ordered In0.5Ga0.25Al0.25Sb0.375As0.625 in Cm by PBE → density ρ 4.991 g/cm³, average nearest-neighbor distance 2.583 Å, lattice parameter along the a axis 28.49 Å, b 4.342 Å, unit cell dimension c 7.522 Å, lattice parameter β (conventional cell) 95.11 degrees
SiGeCO6 in P2 by PBEsol → density ρ 3.146 g/cm³, average nearest-neighbor distance 1.495 Å, lattice parameter along the a axis 4.827 Å, b 5.350 Å, unit cell dimension c 4.830 Å, lattice parameter β (conventional cell) 118.0 degrees
spinel CdCr2S4 in Fd-3m by PBE → density ρ 4.172 g/cm³, average nearest-neighbor distance 2.437 Å, lattice parameter along the a axis 10.31 Å, mean bond length at the Cd site for 4-fold coordination 2.522 Å; vs experiment: density 4.26 g/cm³ (spinel, X-ray), a = 10.21 Å (spinel)
YGaIn4N6 in P-3m1 by PBEsol → density ρ 7.867 g/cm³, average nearest-neighbor distance 2.299 Å, lattice parameter along the a axis 3.284 Å, unit cell dimension c 15.86 Å, mean bond length at the Y site for 6-fold coordination 2.342 Å, mean bond length at the Ga site for 6-fold coordination 2.217 Å
Rb4MoSeS3 in R3m by PBE → density ρ 3.194 g/cm³, average nearest-neighbor distance 2.817 Å, lattice parameter along the a axis 9.622 Å, unit cell dimension c 11.92 Å, mean shortest distance from S to any other atom 2.312 Å, mean shortest distance from Se to any other atom 2.493 Å
ordered Sn0.5Ge0.5O in P4mm by rVV10 → density ρ 5.517 g/cm³, average nearest-neighbor distance 2.161 Å, mean bond length at the Sn site for 4-fold coordination 2.245 Å, mean bond length at the Ge site for 4-fold coordination 2.133 Å
CsAuIBr2 in Fmmm by PBE → density ρ 5.135 g/cm³, average nearest-neighbor distance 2.878 Å, lattice parameter along the a axis 11.48 Å, b 11.69 Å, unit cell dimension c 11.89 Å
Pd2AuCu3Sn6 in R3 by r2SCAN → density ρ 9.150 g/cm³, average nearest-neighbor distance 2.639 Å, lattice parameter along the a axis 7.186 Å, unit cell dimension c 15.98 Å, mean bond length at the Au site for 8-fold coordination 2.783 Å, mean bond length at the Pd site for 8-fold coordination 2.726 Å
BaSrLiReO6 in F-43m by PBE → density ρ 6.486 g/cm³, average nearest-neighbor distance 2.117 Å, lattice parameter along the a axis 8.075 Å, mean bond length at the Ba site for 12-fold coordination 2.857 Å, mean bond length at the Sr site for 12-fold coordination 2.857 Å
GaScAl2O6 in R3 by PBEsol → density ρ 4.583 g/cm³, average nearest-neighbor distance 1.912 Å, lattice parameter along the a axis 4.987 Å, unit cell dimension c 13.35 Å, mean bond length at the Al site for 6-fold coordination 1.938 Å, mean bond length at the Sc site for 6-fold coordination 2.101 Å
ordered Cd0.5Zn0.5Al0.5Ga1.5O4 in R3m by PBEsol → density ρ 6.002 g/cm³, average nearest-neighbor distance 1.966 Å, lattice parameter along the a axis 5.989 Å, unit cell dimension c 14.48 Å, mean bond length at the Ga site for 6-fold coordination 2.004 Å, mean bond length at the Al site for 6-fold coordination 1.940 Å
calcite-type AlBO3 in R-3c by PBEsol → density ρ 3.564 g/cm³, average nearest-neighbor distance 1.492 Å, lattice parameter along the a axis 4.485 Å, unit cell dimension c 13.77 Å, mean bond length at the Al site for 6-fold coordination 1.932 Å; vs experiment: a = 4.464, c = 13.745 Å (diffraction)
ZrTi2N3 in C2/c by PBEsol → density ρ 6.205 g/cm³, average nearest-neighbor distance 2.122 Å, lattice parameter along the a axis 5.315 Å, b 9.211 Å, unit cell dimension c 5.307 Å, lattice parameter β (conventional cell) 109.4 degrees
Si7C in Cm by r2SCAN → density ρ 2.429 g/cm³, average nearest-neighbor distance 2.132 Å, lattice parameter along the a axis 12.82 Å, b 3.642 Å, unit cell dimension c 6.132 Å, lattice parameter β (conventional cell) 95.33 degrees
ordered Ga0.5Al0.5ScO3 in R3 by PBE → density ρ 4.446 g/cm³, average nearest-neighbor distance 1.955 Å, lattice parameter along the a axis 5.171 Å, unit cell dimension c 13.68 Å, mean bond length at the Al site for 6-fold coordination 1.953 Å, mean bond length at the Sc site for 6-fold coordination 2.136 Å
ordered Hf0.5Zr0.5SiO4 in I-4 by PBE → density ρ 6.297 g/cm³, average nearest-neighbor distance 1.746 Å, lattice parameter along the a axis 4.759 Å, unit cell dimension c 10.57 Å, mean bond length at the Si site for 4-fold coordination 1.667 Å
GaAlNSb in P2221 by PBEsol → density ρ 5.285 g/cm³, average nearest-neighbor distance 2.137 Å, lattice parameter along the a axis 4.863 Å, b 6.127 Å, unit cell dimension c 4.903 Å, mean bond length at the N site for 4-fold coordination 1.954 Å
MgZnGe2O6 in C2/c by PBEsol → density ρ 4.961 g/cm³, average nearest-neighbor distance 1.806 Å, lattice parameter along the a axis 9.699 Å, b 9.027 Å, unit cell dimension c 5.180 Å, lattice parameter β (conventional cell) 102.3 degrees
Mg2AlTaO6 in Fm-3m by PBE → density ρ 5.265 g/cm³, average nearest-neighbor distance 2.035 Å, lattice parameter along the a axis 7.633 Å, mean bond length at the Mg site for 12-fold coordination 2.699 Å
GaI3O9 in P63 by r2SCAN → density ρ 5.154 g/cm³, average nearest-neighbor distance 1.827 Å, lattice parameter along the a axis 9.126 Å, unit cell dimension c 5.311 Å, mean bond length at the Ga site for 6-fold coordination 1.974 Å; vs experiment: a = 9.092, c = 5.286 Å (290 K, diffraction)
SrCaHfRuO6 in I-4 by PBEsol → density ρ 6.779 g/cm³, average nearest-neighbor distance 2.087 Å, lattice parameter along the a axis 5.544 Å, unit cell dimension c 8.023 Å, mean bond length at the Sr site for 12-fold coordination 2.810 Å, mean bond length at the Ca site for 12-fold coordination 2.803 Å
Rb2SnBr3I3 in Fmm2 by PBEsol → density ρ 4.416 g/cm³, average nearest-neighbor distance 2.984 Å, lattice parameter along the a axis 10.88 Å, b 11.23 Å, unit cell dimension c 11.20 Å, mean bond length at the Rb site for 12-fold coordination 3.927 Å
Ba2SrZr3O9 in P-3m1 by PBE → density ρ 5.761 g/cm³, average nearest-neighbor distance 2.279 Å, lattice parameter along the a axis 5.964 Å, unit cell dimension c 7.299 Å, mean bond length at the Ba site for 12-fold coordination 2.987 Å, mean bond length at the Sr site for 12-fold coordination 2.969 Å
ordered In0.25Ga0.75Sb in P-43m by LDA → density ρ 5.754 g/cm³, average nearest-neighbor distance 2.655 Å, lattice parameter along the a axis 6.163 Å, mean bond length at the In site for 4-fold coordination 2.757 Å, mean bond length at the Ga site for 4-fold coordination 2.640 Å
In2AlN3 in Cmc21 by PBE → density ρ 5.893 g/cm³, average nearest-neighbor distance 2.039 Å, lattice parameter along the a axis 3.405 Å, b 17.92 Å, unit cell dimension c 5.516 Å, mean bond length at the Al site for 4-fold coordination 1.943 Å
NiRu3Si8 in Pm-3m by PBEsol → density ρ 5.670 g/cm³, average nearest-neighbor distance 2.341 Å, lattice parameter along the a axis 5.559 Å, mean bond length at the Ni site for 8-fold coordination 2.307 Å, mean bond length at the Ru site for 8-fold coordination 2.442 Å
ordered CdSe0.25S0.75 in P-43m by PBEsol → density ρ 5.060 g/cm³, average nearest-neighbor distance 2.544 Å, lattice parameter along the a axis 5.897 Å, mean bond length at the S site for 4-fold coordination 2.533 Å, mean bond length at the Se site for 4-fold coordination 2.615 Å
Mn3Fe3SbP2 in P-6 by r2SCAN → density ρ 7.470 g/cm³, average nearest-neighbor distance 2.356 Å, lattice parameter along the a axis 6.376 Å, unit cell dimension c 3.259 Å, mean bond length at the P site for 9-fold coordination 2.375 Å, mean bond length at the Sb site for 9-fold coordination 2.640 Å
ZnCdO2 in P4/mmm by PBE → density ρ 7.169 g/cm³, average nearest-neighbor distance 2.293 Å, mean bond length at the Cd site for 6-fold coordination 2.299 Å, mean bond length at the Zn site for 6-fold coordination 2.299 Å
In5Al3P3Sb5 in Pm by r2SCAN → density ρ 4.826 g/cm³, average nearest-neighbor distance 2.576 Å, lattice parameter along the a axis 7.530 Å, b 4.355 Å, unit cell dimension c 14.45 Å, lattice parameter β (conventional cell) 99.85 degrees
ordered Al0.5In1.5O3 in R3 by LDA → density ρ 6.889 g/cm³, average nearest-neighbor distance 1.979 Å, lattice parameter along the a axis 5.294 Å, unit cell dimension c 13.93 Å, mean bond length at the In site for 6-fold coordination 2.175 Å, mean bond length at the Al site for 6-fold coordination 1.933 Å
ordered CaHf0.75Zr0.25Te3 in P-1 by PBEsol → density ρ 6.484 g/cm³, average nearest-neighbor distance 2.904 Å, lattice parameter along the a axis 7.159 Å, b 7.800 Å, unit cell dimension c 10.63 Å, mean bond length at the Hf site for 6-fold coordination 2.857 Å